First-principles data

BaZnF4 (barium zinc fluoride) (R-3m)
functional: PBEsol
remark: doubtful: the cell is unstable against strain in DFT
elastic stiffness c11: 48.98 GPa
elastic stiffness c12: 104.5 GPa
elastic stiffness c13: 69.43 GPa
elastic stiffness c33: 102.0 GPa
elastic stiffness c44: 35.34 GPa

hcp Pd (P63/mmc)
functional: EAM (force field)
elastic stiffness c44: 28.57 GPa
νH: 0.414
polycrystalline longitudinal sound velocity: 4.458 km/s
isotropic aggregate VS: 1.704 km/s
elastic Debye temperature θD: 234.9 K
observed: Pd (Fm-3m): longitudinal speed of sound 4372 m/s, or 4.372 km/s (polycrystal, 293 K), Debye temperature 283 K (calorimetric, low-temperature specific heat); Pd (cubic, Fm-3m): transverse speed of sound 2.005 km/s (0 K); Pd (fcc, Fm-3m): Poisson's ratio 0.385

zinc-blende cadmium selenide (F-43m)
functional: PBEsol
cell volume per atom: 28.0 Å^3/atom
observed: CdSe (P63mc): volume 28.05 Å³/atom (diffraction)

Se8 Sn3 Zr1 (R-3m)
functional: PBE
calculated energy gap: 0.00 eV